Calculated properties

Formula; Symmetry; Case; Theory; Remark; Result; experimental value
Ag5Pt3; R-3m; -; r2SCAN; -; enthalpy of formation -0.05 eV/atom; -
AlRh7; Fm-3m; -; BEEF-vdW; -; "mean density of states in a window of roughly ±0.2 eV centred on EF 1.087 states/eV per atom; VRH shear modulus G 127.9 GPa; aggregate Young's modulus Y (VRH) 322.6 GPa; single-crystal elastic constant C11 340.6 GPa; single-crystal elastic constant C12 166.7 GPa; single-crystal elastic constant C44 165.7 GPa"; -
C20H16Br2; P-1; -; vdW-DF2; -; CBM effective mass 1.70 m_0; -
MoF6; P-31m; -; HSE06+BSE; -; "lowest direct exciton binding energy 4.294 eV; energy of the first bright exciton 4.670 eV"; -
rhombohedral potassium niobium oxide; -; under biaxial strain of -3% in the (11-20) plane; PBEsol; -; theoretical energy band gap 1.95 eV; -
Ni5PdCo; Imm2; -; PET-OMat-S (machine-learned potential); -; "VRH shear modulus G 85.19 GPa; aggregate Young's modulus Y (VRH) 221.5 GPa; VRH Poisson's ratio 0.300; longitudinal acoustic velocity (polycrystalline average) 5.612 km s⁻¹; transverse elastic wave velocity in the polycrystal 3.000 km s⁻¹; Debye temperature derived from elastic moduli 442.0 K"; -
Au2Ag5; I4/mmm; under biaxial strain of +2% in the (100) plane; SevenNet-l3i5 (machine-learned potential); -; "E_strained − E_unstrained 5.150 meV/atom; avg. in-plane stress (+ = tension) 2.335 GPa"; -
Be2KBO3F2; R32; -; r2SCAN; -; cell volume per atom 11.6 Å³/atom; volume = 11.78 Å³/atom (diffraction)
RhTeBr; R3m; -; rVV10; -; cell volume per atom 26.1 Å³/atom; -
Zn2Ba4PNAs2; Pm; under biaxial strain of -1% in the (001) plane; r2SCAN; -; cell volume per atom 28.6 Å³/atom; -
Hg6S5Te; R3; -; Stillinger-Weber (force field); -; cell volume per atom 26.4 Å³/atom; -
AgPb2GaS4; Pmn21; -; PBEsol; -; enthalpy of formation -0.44 eV/atom; -
OsRbF6; R-3m; -; AM05; -; maximum site-projected spin moment 1.353 μ_B; -
Ga5Al3Sb8; Amm2; -; PET-OMAD-S (machine-learned potential); -; enthalpy of formation -0.12 eV/atom; -
nickel(II) tungstate (NiWO4); P2/c; 90° magnetic spiral; PBEsol; -; "maximum site-projected spin moment 1.457 μ_B; relative energy E_rel (ferromagnetic start = 0) -13.67 meV per Ni atom"; NiWO4 (P2/c): ordered moment = 2.25 μB (for Ni, by neutron diffraction, on a single crystal)
Co2GaGe; Fm-3m; +0.75% uniaxial strain along [111]; PBEsol; -; net magnetization 0.29 μB per atom; -
Zn2HgBeTe4; R3m; -; BEEF-vdW; without LO-TO splitting; highest-frequency Γ mode without LO–TO splitting 445 cm^-1; -
cubic gallium(III) nitride; -; uniaxial [110] strain of -0.8%; PBEsol; -; theoretical energy band gap 1.71 eV; unstrained GaN (zincblende, F-43m): band gap = 3.3 eV (0 K)
IrCo2; P-3m1; -; PBEsol; -; net magnetization 0.00 μB per atom; -
Sn2LiCl5; P1; under biaxial strain of +2% in the (001) plane; LDA; -; theoretical Eg (direct) 2.427 eV; -
TaCl3Br; C2/m; -; HSE06+D3(BJ); -; "theoretical Eg (direct) 2.127 eV; VRH shear modulus G 10.64 GPa; aggregate Young's modulus Y (VRH) 27.15 GPa; VRH Poisson's ratio 0.277"; -
C10H6S2; P-1; at a pressure of 1 GPa; r2SCANh; -; theoretical energy band gap 3.18 eV; -
Co3RbO6; C2/m; under biaxial strain of -1% in the (010) plane; HSE06; doubtful: the run may have ended in a false, metastable or unconverged electronic or spin state; maximum site-projected spin moment 1.025 μ_B; -
L10 FeNi; P4/mmm; +1.2% uniaxial strain along [001]; WC; -; net magnetization 1.57 μB per atom; unstrained Fe0.5Ni0.5 (alloy, Fm-3m): saturation moment per atom = 1.65 μB (magnetisation)